DFT results

Formula; Space group; Case; Theory; Remark; Result; observed
Pb5S2SeTe2; C2/m; -; PBEsol; -; E_f -0.46 eV atom⁻¹; -
AlGd3C; Pm-3m; -3.6% (001) biaxial strain; r2SCAN; -; net magnetization 4.25 μB per atom; -
NiCoZr2; P2_1/m; external pressure of 12 GPa; HISS; -; electronic DOS in a window of about ±0.2 eV centered on the Fermi energy 0.548 states/eV per atom; -
CdMoF6; R-3; on the lattice of ZnMoF6; BEEF-vdW; -; net magnetization 0.25 μB per atom; -
15R-SiC; -; -0.8% (11-20) biaxial strain; MACE-MPA-0 (machine-learned potential); -; V/N 10.4 Å³/atom; unstrained SiC (P3m1): volume = 10.34 Å³/atom (diffraction)
LaAgOSe; P4/nmm; -; SevenNet-l3i5 (machine-learned potential); -; V/N 20.4 Å³/atom; -
WVNbTi; F-43m; external pressure of 3 GPa; OFR2; -; computed band gap 0.00 eV; -
Mg4Si3GeN8; P1; uniaxially strained by +2.4% along [010]; PBEsol; without LO-TO splitting; highest-frequency Γ mode without LO–TO splitting 914 cm^-1; -
InVTiC; P-3m1; -; r2SCAN+D3(BJ); -; V/N 13.9 Å³/atom; -
SrLa2Hg3; P4/mmm; -; HSE06; -; V/N 30.7 Å³/atom; -
Zn2SeS; P-4m2; 2 + 2 superlattice; r2SCAN; doubtful; directionally averaged lattice thermal conductivity κ_L at 300 K 16.29 W/(m K); -
Cd5Pt; P-6m2; -; PET-OMat-S (machine-learned potential); -; lowest ω_opt(Γ) (< 0 if imaginary) 21.59 cm^-1; -
Li4HgSb2; R-3m; -; PBEsol; doubtful; static k value 12.1; -
NbTaSb2O10; Amm2; -; r2SCAN; -; computed minimum direct band gap 3.857 eV; -
SnCdLi2S4; I-42m; +1.5% (001) biaxial strain; RS-DDH; -; computed band gap 3.33 eV; unstrained SnCdLi2S4 (Pmn21): band gap = 3.26 eV (powder, diffuse reflectance)
W; Im-3m; +2.25% uniaxial strain along [110]; HSE06; -; computed band gap 0.00 eV; unstrained W (Im-3m): band gap = 0 eV (a metal, no gap)
GaSb; -; [110]–[001] shear strain: +1.5%; PBEsol; -; "elastic strain energy 0.745 meV per atom; shear stress component 0.568 GPa"; -
Cs2SeI4; I4/mmm; -; PBEsol; -; bulk elastic modulus 8 GPa; -
In2SSe2; Imm2; -; r2SCAN; -; E_f -0.70 eV atom⁻¹; -
Al3Ga2PSb4; R3m; [0001]–[11-20] shear strain: +3%; r2SCAN; -; "mean distance to the closest neighbouring atom 2.563 Å; distance from phosphorus to the closest atom in its first coordination shell 2.381 Å; longest P bond length in the first coordination shell 2.555 Å"; -
Cs3Fr2HBr4; Cm; -; PET-MAD-S 1.6 (machine-learned potential); -; V/N 47.2 Å³/atom; -
La2PtPdP2; P-6m2; -; PBEsol; -; E_f -1.38 eV atom⁻¹; -
Mg3Hf3Ir3InGa2; Imm2; -; PBEsol; -; "Voigt–Reuss–Hill shear modulus 53.14 GPa; isotropic Young's modulus in the Voigt–Reuss–Hill (VRH) scheme 142.8 GPa; largest normal-mode wavenumber at the simulation cell's Brillouin-zone center 327.3 cm^-1; MgHfIrIn–MgHfIrGa mixing energy (F-43m endmembers as reference) 3.521 meV per atom; Poisson's ratio (Hill) 0.343; longitudinal wave speed c_L in a polycrystal 4.292 km/s"; -
PbCuSc; F-43m; -; LDA; -; "electronic DOS in a window of about ±0.2 eV centered on the Fermi energy 0.166 states/eV per atom; mean Fermi speed 4.073 10⁵ m/s"; -
BiSBr; P3m1; -; vdW-DF3-opt1; -; computed minimum direct band gap 1.616 eV; BiSBr (Pnma): smallest direct gap = 2.25 eV (nanostructure, optical absorption)
KHI2; I4/mcm; +1.5% (001) biaxial strain; r2SCAN; -; relative change in the (001) interplanar spacing -1.145 %; -
hexagonal CrSi2; -; -; LDA; -; lowest ω_opt(Γ) (< 0 if imaginary) 209.9 cm^-1; -
HfMg2O4; Fd-3m; external pressure of 16 GPa; DD-PBE0; -; computed band gap 7.56 eV; -
Hf2Ti; Cmmm; -; PBEsol; -; E_f 0.13 eV atom⁻¹; -
ZrNi2P2; I4/mmm; -1% biaxial strain in the (100) plane; CHGNet 0.3.0 (machine-learned potential); without LO-TO splitting; highest-frequency Γ mode without LO–TO splitting 333 cm^-1; -
In2PdHf; P4/mmm; -; PBEsol; -; bulk elastic modulus 122 GPa; -
Ta2Zr2SiGe; Imma; -; r2SCAN; -; lowest ω_opt(Γ) (< 0 if imaginary) 63.09 cm^-1; -